First-principles data

PbTaS2 (P63/mmc, #194); DFT (r2SCAN) (remark: doubtful); near-Fermi-level density of states (DOS, window half-width ≈ 0.4 eV): 0.327 states/eV per atom
Pb2MoHfS4 (P-6m2, #187), neutral missing molybdenum atom, 32-site supercell, all Δμ = 0 relative to the elemental phases; PET-MAD-S 1.6 (machine-learned potential); defect formation energy: 2.9 eV
ordered ZnS0.75Se0.25 (P3m1, #156), (11-20) surface plane, film thickness 5.7 Å; HSE06@PBE; calculated VBM–CBM gap: 3.8 eV
ZrHf2Se6 (P-3m1, #164), neutral missing zirconium atom, 36-site supercell; PBE+D3(BJ); mean radial shift ⟨Δr⟩ of the defect's first neighbours (negative if inward): -0.078 Å; largest displacement of a host atom: 0.091 Å
beta-iron monoboride; revPBE; total magnetic moment per atom: 0.6 μB/atom [observed: saturation moment per atom = 0.549 μB (powder, magnetometry)]
rock-salt ZrC (Fm-3m), (001) surface, 7.1 Å film; DFT (PBE); avg. NN distance rNN: 2.297 Å; film thickness t from the outermost nuclear positions: 4.662 Å; closest atom–atom distance: 2.263 Å
SnNiCuAg (F-43m, #216), (110) surface plane, film thickness 6.7 Å; DFT (r2SCAN) (remark: doubtful); near-Fermi-level density of states (DOS, window half-width ≈ 0.2 eV): 0.461 states/eV per atom
ReMoS4 (Cm, #8), 2D slab, 2-layer slab; PBE+D3(BJ); work function φ: 4.4 eV
ordered WSe1.5Te0.5 (Pmc21, #26), 2D slab, 2-layer slab; DFT (r2SCAN) (remark: doubtful); electron affinity (EA): 4.2 eV
Ga4InAlN6 (Cm, #8); GFN1-xTB (tight binding); cell volume per atom: 13 A^3/atom
PtPdF8 (C2), (100) surface, 13.5 Å film; DFT (PBE); work function φ: 8.6 eV
4H-silicon carbide (P63mc, #186), (10-10) surface plane, H-capped slab of thickness 5.4 Å; WC; electron affinity (EA): 2.0 eV